tetragonal AlGaSb₂ (P4̄m2) / DFT-PBE / theoretical band gap 0.34 eV
ε-InSe (P-6m2), sheet, 2 layers / PBE0@PBE / electron affinity 4.10 eV; vs experiment: InSe (layered, R3m): electron affinity 4.45 eV (few layers)
tetragonal Ti₂Ag(110) slab (I4/mmm), 10.4 Å film / DFT-PBE / density of states within about 0.2 eV of the Fermi level 1.510 states/eV per atom
trigonal B₆P₅N (P31m) / PBEsol+D3 (remark: doubtful: it includes the strain energy of another functional's geometry) / formation energy -0.51 eV/atom
monoclinic HfSnO₄(010) slab (P2₁/c), 9.6 Å film / HSE06@PBE / theoretical band gap 4.09 eV
tetragonal Ta₂NbC₂Si(110) slab (I4mm), 6.6 Å film / DFT-PBE / mean distance to the nearest neighbour 2.194 Å / distance between the film's outermost nuclei 5.749 Å / shortest distance between two atoms 2.073 Å
triclinic Al₃InGa₂As₆ (P1) / DFT-r2SCAN / formation energy -0.53 eV/atom
CdTeMoO6 (P-421m), sheet, 2 layers / HSE06@PBE / theoretical smallest direct gap 4.725 eV; vs experiment: bulk CdTeMoO6 (tetragonal, P-421m): band gap 3.59 eV
Hg5S2Se2Te (Imm2) / Stillinger-Weber (force field) / bulk modulus 54 GPa
WSeS (P-6m2), Bi substituting for S (site 2 of 2), 1 in 12 / vdW-DF (remark: doubtful: it includes the strain energy of another functional's geometry) / substitution energy 3.11 eV
SnPbSSe, 2D form / DFT-HSE06 (remark: doubtful: it includes the strain energy of another functional's geometry) / energy of mixing from Sn2SSe and Pb2SSe as such sheets -2.424 meV/atom
tetragonal In₄PAs₃ (I4̄2m), neutral vacant As site (Va_As) (site 2 of 2), 32-atom cell, from the pure elements / PET-OMAD-S (machine-learned potential) / formation energy 2.25 eV
orthorhombic HfSnS₄(110) slab (Imma), 7.7 Å film / DFT-r2SCAN / ionization energy 6.42 eV
tetragonal InSn (P4/mmm) / WC / density of states within about 0.2 eV of the Fermi level 0.501 states/eV per atom / mean Fermi velocity 10.85 10⁵ m/s
orthorhombic LaNiZnSi(100) slab (Cmmm), 6.2 Å film / DFT-PBE / work function 3.72 eV
cubic LiAg₂Cd (Fm3̄m) / PBE+D3 / density of states within about 0.2 eV of the Fermi level 0.311 states/eV per atom / mean Fermi velocity 11.55 10⁵ m/s
orthorhombic sodium metatantalate(100) slab (Cmcm), 7.2 Å film / MS2 / electron affinity 3.39 eV
elemental lithium, (110)-oriented film, about 10 Å thick, with Pb for the outermost Li / DFT-PBE / work function 4.03 eV
hexagonal TaMoTe₄ (P6̄m2), Fe replacing Mo (Fe_Mo), 1 in 4 / rev-vdW-DF2 / lattice constant a 3.615 Å / lattice constant c 13.69 Å / mean distance from the doped site to its 6 nearest neighbours 2.652 Å / change in volume per atom -1.008 %
SnGe4Te5 (Cm) / MACE-MPA-0 (machine-learned potential) / shear modulus (Hill average) 13.90 GPa / Young's modulus (Hill average) 35.92 GPa / Poisson's ratio (Hill average) 0.292
LiO₄Br, Se replacing Br (Se_Br) in a sheet, 1 in 4 / DFT-HSE06 / electron affinity 8.40 eV
hexagonal CaCuP (P6₃/mmc), Au replacing Cu (Au_Cu), 1 in 8 / r2SCAN+SOC (remark: doubtful: it includes the strain energy of another functional's geometry) / substitution energy -0.03 eV
MgGeN2 (P3m1), (11-20) surface, 16.0 Å film / PBE0@PBE / theoretical smallest direct gap 2.540 eV; vs experiment: MgGeN2 (Pna21): band gap 4.28 eV (film, optical transmittance)
tetragonal HfSi₄C₅(100) slab (I4̄), 3.5 Å film / r2SCANh (remark: doubtful: so small a gap may close between the k-points) / theoretical band gap 0.06 eV